Calculated properties

revPBE+D3 run on tetragonal GdAg₂ (space group I4/mmm, no. 139) finished: lattice constant a = 3.670 Å, lattice constant c = 9.265 Å [experiment: a = 3.743, c = 9.352 Å (diffraction)]
B3LYP run on Cs2PdSe8 (space group I41/acd), on the r2SCAN+rVV10 structure finished: calculated band gap = 2.42 eV
revPBE run on chalcostibite CuSbS2 (space group Pnma) (remark: of the electrons alone, at long wavelengths) finished: refractive index = 3.66, birefringence = 0.264
optB88-vdW run on TmPO4 (space group I41/amd) finished: lattice constant a = 6.832 Å, lattice constant c = 5.999 Å [experiment: a = 6.822, c = 5.98 Å (zircon, powder XRD)]
r2SCAN run on orthorhombic Eu₃In₂P₄ (space group Pnnm, no. 58) finished: lattice constant a = 6.613 Å, lattice constant b = 15.980 Å [experiment: a = 6.699, b = 16.097, c = 4.271 Å (90 K, diffraction, on the paper's own axes)]
RPA run on C15 ZrMo2 (space group Fd-3m), on the r2SCAN structure (remark: from hcp Zr) finished: energy of formation = -0.13 eV per atom [experiment: formation enthalpy -17.4 kJ/mol (powder, high-temperature direct synthesis calorimetry)]
PBE+D3 run on zinc-blende GaSb (space group F-43m) finished: volume = 28.8 Å³ per atom
an optimally tuned hybrid with spin-orbit coupling run on trigonal PtSe₂ (space group P3̄m1, no. 164), structure from r2SCAN relaxation finished: calculated band gap = 0.79 eV [experiment: PtSe2 (1T, P-3m1): band gap 0.62 eV (film, bilayer, scanning tunneling spectroscopy)]
vdW-DF3-opt2 run on LaIr3 (space group R-3m) finished: lattice constant a = 5.376 Å, lattice constant c = 26.545 Å [experiment: a = 5.32, c = 26.34 Å (rhombohedral PuNi3 type, hexagonal setting, diffraction)]
r2SCAN0 run on rhombohedral Li₃Al₂ (space group R3̄m, no. 166) finished: lattice constant a = 4.428 Å, lattice constant c = 14.225 Å [experiment: a = 4.508, c = 14.259 Å]
vdW-DF3-opt2 run on spinel ZnCr2S4 (space group Fd-3m) (remark: in its own antiferromagnetic order) finished: net moment = 0.00 μB per atom [experiment: saturation moment per atom 0.8571 μB (single crystal, in a saturating field, 1.5 K, pulsed-field magnetisation)]
PBE run on tetragonal Zn₃P₂S₈ (space group P4̄n2, no. 118) finished: energy of formation = -0.47 eV per atom
LDA run on rhombohedral Sc₃CrO₆ (space group R3̄, no. 148) finished: highest phonon at Γ with LO-TO splitting = 724 cm⁻¹
LAK run on cubic LaRu₄P₁₂ (space group Im3̄, no. 204) finished: net moment = 0.00 μB per atom
PBEsol, Reuss's bound, as under hydrostatic pressure run on monoclinic CsH₂PO₄ (space group P2₁/m, no. 11) finished: bulk modulus = 22 GPa
optB86b-vdW run on YAB (YAl₃(BO₃)₄) (space group R32, no. 155) finished: elastic constant C33 = 258 GPa, elastic constant C44 = 68.5 GPa, elastic constant C66 = 87.2 GPa [experiment: C33 270.9 GPa (295 K, ultrasonic pulse-echo), C44 74.9 GPa (295 K, ultrasonic pulse-echo)]